Comparing methods with experiment: lattice constant a

### CsVMo2O8 (P-3m1)
| source | value | notes |
|---|---|---|
| r2SCAN | 5.703 Å | calculated |
| PBEsol | 5.665 Å | calculated |
| lab | 5.662 Å | diffraction |

### UPt5 (F-43m)
| source | value | notes |
|---|---|---|
| PBEsol | 7.383 Å | calculated |
| lab | 7.421 Å | AuBe5 type |

### NdCo2B2 (I4/mmm)
| source | value | notes |
|---|---|---|
| PBEsol | 3.534 Å | calculated |
| lab | 3.592 Å | body-centred tetragonal, polycrystal, XRD Rietveld refinement |

### NpPd2Ge2 (I4/mmm)
| source | value | notes |
|---|---|---|
| PBEsol | 4.113 Å | calculated |
| lab | 4.252 Å | ThCr2Si2 type, X-ray powder diffraction |

### sodalite-type Ca4Al6WO16 (I-43m)
| source | value | notes |
|---|---|---|
| PBEsol | 9.367 Å | calculated |
| revTPSS | 9.414 Å | calculated |
| LDA | 9.263 Å | calculated |
| PBE | 9.451 Å | calculated |
| PBE0 | 9.374 Å | calculated |
| lab | 9.29 Å | diffraction |

### CeFe2Ge2 (I4/mmm)
| source | value | notes |
|---|---|---|
| PBEsol | 4.036 Å | calculated |
| lab | 4.07 Å | CeAl2Ga2 type |

### SrPt2Cd4 (P42/mnm)
| source | value | notes |
|---|---|---|
| r2SCAN | 8.266 Å | calculated |
| lab | 8.235 Å | 293 K, diffraction |

### 6H-PbI2
| source | value | notes |
|---|---|---|
| r2SCAN+rVV10 | 4.56 Å | calculated |
| PBE+D3(BJ) | 4.555 Å | calculated |
| r2SCAN+D3(BJ) | 4.581 Å | calculated |
| lab | 4.557 Å | 10-layer polytype, X-ray diffraction |

### Eu2PBr (R-3m)
| source | value | notes |
|---|---|---|
| PBEsol | 4.195 Å | calculated |
| lab | 4.385 Å | - |

### B1 SrTe
| source | value | notes |
|---|---|---|
| PBE0 | 6.698 Å | calculated |
| LDA | 6.528 Å | calculated |
| r2SCAN | 6.707 Å | calculated |
| PBEsol | 6.614 Å | calculated |
| HSE06 | 6.696 Å | calculated |
| lab | 6.66 Å | NaCl type, 298 K |
| lab | 6.659 Å | powder, X-ray diffraction |

### HfCo3B2 (P6/mmm)
| source | value | notes |
|---|---|---|
| PBE | 4.808 Å | calculated |
| r2SCAN | 4.793 Å | calculated |
| lab | 4.84 Å | diffraction |

### SrZnBi2 (I4/mmm)
| source | value | notes |
|---|---|---|
| r2SCAN | 4.562 Å | calculated |
| lab | 4.64 Å | D023 |